Calculated properties

When TiHfMgO₅ (No. 38) (-1% biaxial strain in the (100) plane) is calculated with PBEsol, the atomic volume is 12 A^3/atom.

We ran PBEsol on ordered Hf₀.₇₅Zr₀.₂₅O₂ (No. 38) (+2% uniaxial strain along [001]) and found that its atomic volume is 11 A^3/atom.

We ran GFN1-xTB (tight binding) on InGa3P4 (R3m) (+1.5% biaxial strain in the (0001) plane) and found that its atomic volume is 24 A^3/atom.

We ran PET-OMat-S (machine-learned potential) on Ni₃CoB₂ (No. 42) (-1% uniaxial strain along [001]) and found that its E_strained − E_unstrained is 0.970 meV/atom and its longitudinal stress in uniaxial tension (+) or compression (−) is -3.537 GPa.

When In4BAl3N8 (Cm) is calculated with PET-MAD-S 1.6 (machine-learned potential) (remark: without LO-TO splitting), the top zone-centre optical mode is 977 cm^-1.

When phase III potassium nitrate is calculated with PBE, the a-axis length is 5.522 Å, the c-axis length is 9.427 Å, the ρ is 2.023 g/cm3 and the average nearest-neighbor distance is 1.587 Å. When it is measured, a = 5.487, c = 9.156 Å (diffraction). When KNO3 (niter, orthorhombic, Pnma) is measured, the density is 2.1 g/cm³.

We ran PBE+D3(BJ) on ordered AlP₀.₆As₀.₄ (No. 160) (+4.5% biaxial strain in the (0001) plane) and found that its computed direct band gap is 1.486 eV.

We ran PBE on Zr₃Hf₃CN₅ (No. 8) (+1% uniaxial strain along [100]) and found that its largest N–ligand distance in the first coordination shell is 2.362 Å and its average strain perpendicular to the loading direction is -0.244 %.

When Lu2Ru3Fe3Si4 (P2/m) is calculated with PET-OMat-S (machine-learned potential), the lowest optical phonon frequency at Γ (imaginary shown as negative) is -43.27 cm^-1.

We ran RPBE on AgNiMn₂Sb₂ (No. 160) and found that its electronic density of states near the Fermi level (within about 0.2 eV) is 0.296 states/eV per atom, its degree of spin polarisation around E_F is 20.73 % and its maximum local spin moment is 4.031 Bohr magnetons.

We ran PBEsol on BaCaTi2O6 (Imm2) (+2% biaxial strain in the (100) plane) and found that its largest O–ligand distance in the first coordination shell is 2.023 Å and its (100) out-of-plane strain is -0.873 %.

We ran PBEsol on ordered Cd₀.₅Hg₀.₅O (No. 123) (+1.5% uniaxial strain along [100]) and found that its electronic density of states near the Fermi level (within about 0.2 eV) is 0.168 states/eV per atom, its mean magnitude of the group velocity on the Fermi surface is 3.684 10⁵ m/s, its E_strained − E_unstrained is 0.750 meV/atom and its longitudinal stress in uniaxial tension (+) or compression (−) is 1.244 GPa.

We ran PBEsol on Cd4Hg4Te7Se (P3m1) (+2.4% biaxial strain in the (10-10) plane) and found that its E_strained − E_unstrained is 6.853 meV/atom and its mean biaxial stress (tension positive) is 1.435 GPa.

When TaTi (No. 221) is calculated with PBE (remark: doubtful: it includes the strain energy of another functional's geometry), the E_form is 0.1 eV per atom.

We ran revPBE on Pb₆O (No. 163) and found that its electronic density of states near the Fermi level (within about 0.4 eV) is 0.454 states/eV per atom.

We ran PBE+D3(BJ) on BiNaSe₂ (No. 166) and found that its B_0 is 40 GPa.